{"compound": "CuGe4SSe4", "space_group": "R3m, rhombohedral", "method": "PET-OMat-S (machine-learned potential)", "bulk elastic modulus [GPa]": 27}
{"compound": "BaPdInSn2", "space_group": "I4mm", "method": "r²SCAN", "intrinsic resistivity at 300 K [μΩ cm]": 23.8}
{"compound": "Fe2Pt2Al", "space_group": "C2/m", "method": "GGA-PBEsol", "atomic volume [Å³/atom]": 13.4}
{"compound": "GeSn3", "space_group": "I-42d, tetragonal", "method": "MACE-MPA-0 (machine-learned potential)", "atomic volume [Å³/atom]": 32.1}
{"compound": "indium gallium yttrium phosphide (InGaYP3)", "space_group": "P6_3mc, hexagonal", "method": "HSE", "calculated E_g^dir [eV]": 1.367, "harmonic mean of the directional hole effective masses [m₀]": 0.374}
{"compound": "rhenium vanadium boride (ReVB2)", "space_group": "Amm2, orthorhombic", "method": "AM05", "density of states N(E) averaged over approximately E_F ± 0.2 eV [states/eV per atom]": 0.498, "mean magnitude of the group velocity on the Fermi surface [10⁵ m/s]": 4.771}
{"compound": "rock-salt AlN", "system": "under biaxial strain of +2.4% in the (001) plane", "method": "r²SCAN", "calculated E_g^dir [eV]": 6.037, "experiment": "AlN (F-43m): smallest direct gap = 5.93 eV (film, spectroscopic ellipsometry)"}
{"compound": "InGaBP3", "space_group": "P3m1, trigonal", "system": "under biaxial strain of -1% in the (0001) plane", "method": "MN15", "calculated E_g^dir [eV]": 2.614}
{"compound": "AgGeSeS2", "space_group": "C2/m", "system": "-1.5% biaxial strain in the (001) plane", "method": "rVV10", "remark": "without LO-TO splitting", "highest Γ-point phonon frequency [cm⁻¹]": 374}
{"compound": "GaAl3Sb4", "space_group": "I-42m", "method": "GGA-PBEsol", "D_calc [g/cc]": 4.538, "mean NN distance [Å]": 2.659, "unit-cell edge length a [Å]": 6.157, "lattice parameter c [Å]": 12.31, "average distance from the Sb site to its 4 nearest neighbors [Å]": 2.666}
{"compound": "Sn2CuIn intermetallic", "space_group": "P4/mmm, tetragonal", "system": "at the lattice parameters of Ag2CuIn", "method": "r²SCAN", "remark": "without LO-TO splitting", "highest Γ-point phonon frequency [cm⁻¹]": 235}
{"compound": "vanadium chromium sulfide (V2CrS6)", "space_group": "P-31m, trigonal", "method": "rVV10", "bulk elastic modulus [GPa]": 44}
{"compound": "Ba3SiO", "space_group": "Imma, orthorhombic", "method": "r²SCAN", "unit-cell edge length a [Å]": 7.564, "lattice constant b [Å]": 10.78, "lattice parameter c [Å]": 7.573, "D_calc [g/cc]": 4.908, "mean NN distance [Å]": 2.834}
{"compound": "sodium beryllium arsenide (NaBeAs)", "space_group": "P4/nmm, tetragonal", "method": "r²SCAN", "atomic volume [Å³/atom]": 17.2, "experiment": "NaBeAs (P63/mmc): volume = 18.85 Å³/atom (diffraction)"}
{"compound": "niobium arsenide (NbAs2)", "space_group": "C2/m, monoclinic", "system": "under biaxial strain of -3% in the (100) plane", "method": "PET-OMat-S (machine-learned potential)", "E_strain [meV atom⁻¹]": 21.86, "mean in-plane normal stress in the tension-positive convention [GPa]": -6.516}
{"compound": "FeCu2Pt", "space_group": "P4/mmm", "method": "r²SCAN", "magnetization M [μB per atom]": 0.90}
{"compound": "Y2CN2O2", "space_group": "P-3m1, trigonal", "method": "r²SCAN", "lowest q = 0 optical phonon frequency ν_opt (minus sign if imaginary) [cm⁻¹]": 121.1, "average κ_L at 300 K [W/mK]": 9.573, "κ_lat ⊥ c at 300 K [W/mK]": 10.99, "phonon thermal conductivity along the c-axis at 300 K [W/mK]": 6.743, "average κ_L at 300 K (isotopically pure) [W/mK]": 9.577}
{"compound": "CuAg3 intermetallic", "space_group": "Pm-3m, cubic", "system": "at the lattice parameters of PdAg3", "method": "r2SCAN+SOC", "density of states N(E) averaged over approximately E_F ± 0.2 eV [states/eV per atom]": 0.269}
{"compound": "TiAgCu intermetallic", "space_group": "I4mm, tetragonal", "system": "at the lattice parameters of ZrAgCu", "method": "BEEF-vdW", "magnetization M [μB per atom]": 0.21}
{"compound": "calcium silver telluride (CaAg2Te2)", "space_group": "P-3m1, trigonal", "method": "LDA (VWN)", "electron effective mass m* [m₀]": 0.09}
{"compound": "Rb2SeSO5", "space_group": "P1, triclinic", "method": "MACE-MPA-0 (machine-learned potential)", "Hill-averaged shear modulus G_H [GPa]": 4.72, "Hill-averaged Young's modulus [GPa]": 11.95, "VRH Poisson's ratio": 0.265, "polycrystalline longitudinal sound velocity [km/s]": 2.255, "shear sound speed (polycrystalline) [km/s]": 1.274, "Θ_D (elastic) [K]": 148.5}
{"compound": "V8Au intermetallic", "space_group": "I4/mmm, tetragonal", "system": "under biaxial strain of +2% in the (001) plane", "method": "r²SCAN", "remark": "without LO-TO splitting", "highest Γ-point phonon frequency [cm⁻¹]": 332}
{"compound": "hafnium nickel silicide (HfNi2Si2)", "space_group": "I4/mmm, tetragonal", "method": "HSEsol", "atomic volume [Å³/atom]": 13.1}
{"compound": "beryllium zinc oxide (BeZnO2)", "space_group": "I-42d, tetragonal", "method": "GGA-PBEsol", "atomic volume [Å³/atom]": 9.0}